Crystal, Symmetry, Case, Theory, Remark, Result, lab value
NiCu10Al3, P3m1, -, PET-OMat-S (machine-learned potential), -, atomic volume 12.5 Å^3/atom, -
gurimite (barium orthovanadate), -, "+1% uniaxial deformation along [1-100], cell otherwise fixed", GGA-PBEsol, -, median optical transition energy E_med 7.409 eV; strain energy per atom 0.347 meV atom⁻¹; uniaxial tensile stress (negative in compression) 1.075 GPa, -
KBaHgSb, P-43m, -, r2SCAN meta-GGA, -, atomic volume 36.5 Å^3/atom, -
Pd2CuGe, Fm-3m, -, HSE12s, -, calculated band gap Eg 0.00 eV, -
Li2TeS4, I-42m, -, r2SCAN meta-GGA, doubtful: it includes the strain energy of another functional's geometry, E_form -0.51 eV/atom, -
Y3GaSe4S2, P1, (001)-plane biaxial strain: +2.4%, PET-OMat-S (machine-learned potential), -, atomic volume 26.0 Å^3/atom, -
ScSbSe3, -, "ultrathin sheet, biaxial strain ε∥ = +1.6%", r2SCAN meta-GGA, -, ⟨dNN⟩ 2.745 angstrom; geometric thickness (center to center of the outermost atoms) 6.424 angstrom; minimum first-shell distance around Sc 2.636 angstrom; distance from scandium to the furthest atom in its first coordination sphere 2.898 angstrom, -
YSiNO2, Imma, -, GGA-PBEsol, -, conduction-band effective mass 0.56 m₀, -
SbAlCl6, C2/m, (010)-plane biaxial strain: +1%, r²SCAN+D3(BJ), -, atomic volume 29.6 Å^3/atom, -
herzenbergite (tin(II) sulfide), -, -, GGA-PBEsol, doubtful: it relaxed to a cell whose proportions differ from the given one's by over 8%, atomic volume 23.5 Å^3/atom, volume = 24.19 Å³/atom (diffraction)
calcium ferrite-type CaAl2O4, Pnma, at 4 GPa, HSE06 hybrid DFT, -, conduction-band effective mass 0.80 m₀, -
AlB2-type CrB2, P6/mmm, -, BEEF-vdW, -, calculated band gap Eg 0.00 eV, "band gap = 0 eV (a metal, no gap)"
KCd2InS4, I-42m, -, LMBJ, -, harmonic mean of the directional hole effective masses 1.189 m₀, -
In4NSb3, I222, -, GGA-PBEsol, -, D(E) averaged from about 0.2 eV below to about 0.2 eV above EF 0.470 states/eV per atom, -
C2N2Se4, P21/c, -, rVV10, -, d_avg (Se site to first-shell neighbours) 2.212 angstrom, -
CuS2O7, P-1, -, GGA-PBEsol, doubtful, conduction-band effective mass 2.41 m₀, -
Cu4Ag3Sn3, P3m1, "(0001) in-plane biaxial strain of -4.5%, no out-of-plane cell relaxation", MS-PBEl, -, D(E) averaged from about 0.2 eV below to about 0.2 eV above EF 0.345 states/eV per atom, -
MgMn4Se2Te3, I-4m2, ferromagnetic, B1WC, -, maximum site-projected spin moment 4.499 μB, -
TiPd2Au4, C2/m, -, EAM (force field), without LO-TO splitting, highest optical phonon frequency at Γ 209 cm-1, -
MoNi4, I4/m, -, rMS-RPBEl, -, E_form -0.06 eV/atom, -
Ga2AlAs3, Cmc21, "Cmc21 ordering, 56% unlike pairs", HSE06 hybrid DFT, -, calculated band gap Eg 1.70 eV, -
RuNi2Cu2Al5, P4mm, -, vdW-DF-cx, -, atomic volume 12.6 Å^3/atom, -
PbCd2SeTe2, P3m1, -, SCAN+rVV10, -, calculated band gap Eg 0.56 eV, -
Li8In, I4/mmm, -, r2SCAN meta-GGA, -, E_form -0.14 eV/atom, -